Crystal; Symmetry; experiment; Method; Result
tetragonal intermetallic Ni2PdPt3; P4/mmm; -; r2SCAN; "interband part of Im ε(ω) at a photon energy of 0.5 eV 114; interband part of Im ε(ω) at a photon energy of 0.75 eV 69; interband part of Im ε(ω) at a photon energy of 1 eV 45; interband part of Im ε(ω) at a photon energy of 1.25 eV 35; interband part of Im ε(ω) at a photon energy of 1.5 eV 29; interband part of Im ε(ω) at a photon energy of 2 eV 20"
tetragonal intermetallic Zr4Cu; I4/m; -; r2SCAN; "Vzz at the Zr nucleus 0.78 ×10²¹ V/m²; ηQ(Zr) 0.55; abs(CQ) for Zr 3.32 MHz; position of the highest-frequency peak in the zirconium NQR spectrum 0.946 MHz; Vzz at the Cu nucleus 2.10 ×10²¹ V/m²; ηQ(Cu) 0.00"
orthorhombic intermetallic Y3CuGa2; Pnma; -; r2SCAN; formation energy -0.6 eV atom⁻¹
monoclinic iridium palladium boride (IrPd3B2); Pm; -; r2SCAN; formation energy -0.2 eV atom⁻¹
tetragonal intermetallic Mg2TaPt3; P4/mmm; -; r2SCAN; "total DOS at the Fermi energy calculated with SOC 0.41 per eV per atom; atomization energy per atom with SOC 5.19 eV atom⁻¹"
Sr2YBiO6; C2/m; -; r2SCAN; valence-band separation Ev1 − Ev2 0.07 eV
tetragonal intermetallic Zr2Pd2Al; P4/mbm; -; r2SCAN; "average Zr Bader charge 1.63 e; average Pd Bader charge -1.73 e; average Al Bader charge 0.19 e"
Sc2V4Al3C3; C2/c; -; r2SCAN; "scandium 3d density of states at the Fermi energy per eV per scandium atom 0.65; vanadium 3d density of states at the Fermi energy per eV per vanadium atom 1.20; aluminum 3p density of states at the Fermi energy per eV per aluminum atom 0.16; carbon 2p density of states at the Fermi energy per eV per carbon atom 0.071"
tetragonal Ba2IrNSb; P4/mmm; -; r²SCAN+rVV10; "barium 5d density of states at the Fermi energy per eV per barium atom 0.11; iridium 5d density of states at the Fermi energy per eV per iridium atom 0.48; antimony 5s density of states at the Fermi energy per eV per antimony atom 0.014; antimony 5p density of states at the Fermi energy per eV per antimony atom 0.46; nitrogen 2p density of states at the Fermi energy per eV per nitrogen atom 0.24"
triclinic C13H10N2O3; P-1; -; r²SCAN+rVV10; effective mass of electrons 6.20 m₀
Cs3CaPb2Cl9; P-3m1; -; HSE06; "theoretical min. direct gap 4.24 eV; theoretical Eg^SOC 3.25 eV; theoretical smallest direct gap including spin–orbit coupling (SOC) 3.25 eV"
SrFeOS; P21/m; -; r2SCAN; "C11 144 GPa; C12 89.1 GPa; C13 21.7 GPa; C22 140 GPa; C23 32.8 GPa; C33 134 GPa"
La2Cu3Ga4Sn; P-4m2; -; r2SCAN; total DOS at the Fermi energy calculated with SOC 0.37 per eV per atom
face-centered cubic Tm; -; -; r2SCAN; "number of electrons in occupied 5d states per Tm atom 2.1; EF-referenced center of mass of the occupied Tm 5d partial DOS -1.01 eV"
tetragonal sodium aluminum telluride (NaAlTe2); I-42d; -; r²SCAN+rVV10; "effective mass of electrons in the (001) plane 0.28 m₀; electron effective mass along [001] 0.30 m₀"
β-K2SO4-type Cl4CoRb2; -; -; r²SCAN+U+rVV10; "Vzz at the Co nucleus -0.92 ×10²¹ V/m²; ηQ(Co) 0.96; abs(CQ) for Co 9.31 MHz; position of the highest-frequency peak in the cobalt NQR spectrum 1.80 MHz"
triclinic C5H16CdCl2O9P2; P-1; volume = 10.71 Å³/atom (150 K, diffraction); r²SCAN+rVV10; volume 10 Å^3/atom
orthorhombic thorium rhenium boride (ThReB4); Cmmm; -; r2SCAN; "400–700 nm absorption cross section per volume of a sphere in water in the small-particle limit 9.3 μm²/μm³; 700–1350 nm absorption cross section per volume of a sphere in water in the small-particle limit 5.2 μm²/μm³"
trigonal vanadium chromium aluminum carbide (VCrAlC); P-3m1; -; r2SCAN; "vanadium 3d density of states at the Fermi energy per eV per vanadium atom 1.14; chromium 3d density of states at the Fermi energy per eV per chromium atom 1.16; aluminum 3p density of states at the Fermi energy per eV per aluminum atom 0.14; carbon 2p density of states at the Fermi energy per eV per carbon atom 0.095"
tetragonal Be2Cm2GeO7; P-421m; -; r2SCAN; "mh (∥ ab) 6.6 m₀; mh* (∥ c) 6.6 m₀"
monoclinic CrFLaO4; C2/m; -; HSE06; "theoretical min. direct gap 4.12 eV; theoretical Eg^SOC 3.94 eV"
TiCoIrSn; F-43m; -; r2SCAN; "valence band edge splitting ΔEv between spin channels 0.39 eV; energy separation between the spin-up and spin-down conduction band minima 0.34 eV"
monoclinic silver manganese chromium sulfide (Ag2MnCr2S6); C2/m; -; r²SCAN shifted to the HSE06 gap; "static refractive index n(0) 3.03; high-frequency relative permittivity 9.21; optical constant n at 589 nm 3.15; long-wavelength Δn 0.209; birefringence at a wavelength of 589 nm 0.958; direct absorption onset at α = 1 μm⁻¹ 1.41 eV"
orthorhombic cesium silver plutonium selenide (CsAgPuSe3); Cmcm; -; r²SCAN+rVV10; "energy above the convex hull 0.0 meV per atom; cohesive energy 3.96 eV atom⁻¹; ρ_calc 6.69 g/cc; ΔHf (incl. SOC) -1.342 eV atom⁻¹"
orthorhombic platinum uranium sulfide (PtU2S4); Fdd2; -; r2SCAN; saturation magnetisation μ_0M_s 0.31 T
monoclinic C7H4Cl2N4; P21/c; -; HSE06; "theoretical min. direct gap 4.35 eV; theoretical Eg^SOC 4.04 eV"
RbAuPuSe3; Cmcm; -; r²SCAN+rVV10 shifted to the HSE06 gap; "theoretical absorption onset energy minus bandgap 0.38 eV; direct absorption onset at α = 10 μm⁻¹ 1.36 eV; ideal solar cell efficiency η (thickness L = 0.5 μm, direct absorption) 12.4 %"
rhombohedral ClCsF6; R-3m; -; r²SCAN shifted to the HSE06 gap; "direct absorption onset at α = 1 μm⁻¹ 4.54 eV; theoretical absorption onset energy minus bandgap 0.15 eV; direct absorption onset at α = 10 μm⁻¹ 4.54 eV; optical absorption coefficient for vertical transitions at a wavelength of 589 nm 0.00 per μm; ideal solar cell efficiency η (thickness L = 0.5 μm, direct absorption) 0.0 %"
RbTl2TaSe4; I-42m; -; r²SCAN+rVV10; "average Rb Bader charge 0.80 e; average Tl Bader charge 0.54 e; average Ta Bader charge 1.81 e; average Se Bader charge -0.93 e"
triclinic C14H10CdN6S2; P-1; -; r²SCAN+SOC; "spin-orbit-induced spin splitting in the valence band 0.00 meV; valence-band spin-splitting constant 0.00 eV Å; conduction-band spin splitting Δc 0.00 meV; linear spin-splitting coefficient of the conduction band 0.00 eV Å"
monoclinic AgClSeTe; P21/c; -; r²SCAN+rVV10; formation energy -0.4 eV atom⁻¹
cubic lead yttrium oxide (Pb2Y2O7); Fd-3m; -; r2SCAN; "number of electrons in occupied 2p states per O atom 4.9; O 2p-band center vs. VBM (occupied states) -2.11 eV"